{"compound": "ilmenite-type TiSnO₃", "method": "r2SCAN meta-GGA", "mean atomic volume [Å3/atom]": 16.1}
{"compound": "Hf2SiSe", "space_group": "P63/mmc", "method": "GGA-PBEsol", "mean atomic volume [Å3/atom]": 19.2}
{"compound": "triclinic La₂Ga₃AlN₆", "space_group": "P1", "method": "r2SCAN meta-GGA", "mean atomic volume [Å3/atom]": 13.8}
{"compound": "monoclinic YCF", "space_group": "C2/m", "method": "r2SCAN meta-GGA", "mean atomic volume [Å3/atom]": 14.1}
{"compound": "triclinic Ca₂Bi₂O₅", "space_group": "P1̄", "method": "r2SCAN meta-GGA", "mean atomic volume [Å3/atom]": 16.6}
{"compound": "hexagonal Ni₃ZnN", "space_group": "P6₃/mmc", "method": "r2SCAN meta-GGA", "mean atomic volume [Å3/atom]": 10.4}
{"compound": "hexagonal platinum monoboride", "space_group": "P6₃/mmc", "method": "r2SCAN meta-GGA", "mean atomic volume [Å3/atom]": 11.0, "measured": "volume = 9.91 Å³/atom (diffraction)"}
{"compound": "orthorhombic PtGe₄", "space_group": "Ccce", "method": "r2SCAN meta-GGA", "mean atomic volume [Å3/atom]": 17.8}
{"compound": "tetragonal BaZn₂Ga₂N₄", "space_group": "P4₂/m", "method": "r2SCAN meta-GGA", "mean atomic volume [Å3/atom]": 13.1}
{"compound": "orthorhombic TlPbZrTaO₆", "space_group": "Ama2", "method": "HSE06 hybrid DFT", "mean atomic volume [Å3/atom]": 13.9}
{"compound": "CoRuPS", "space_group": "Pmn21", "method": "r2SCAN meta-GGA", "mean atomic volume [Å3/atom]": 13.6}
{"compound": "rhombohedral Ta₅C₄S₂", "space_group": "R3̄m", "method": "r²SCAN+D4", "mean atomic volume [Å3/atom]": 13.2}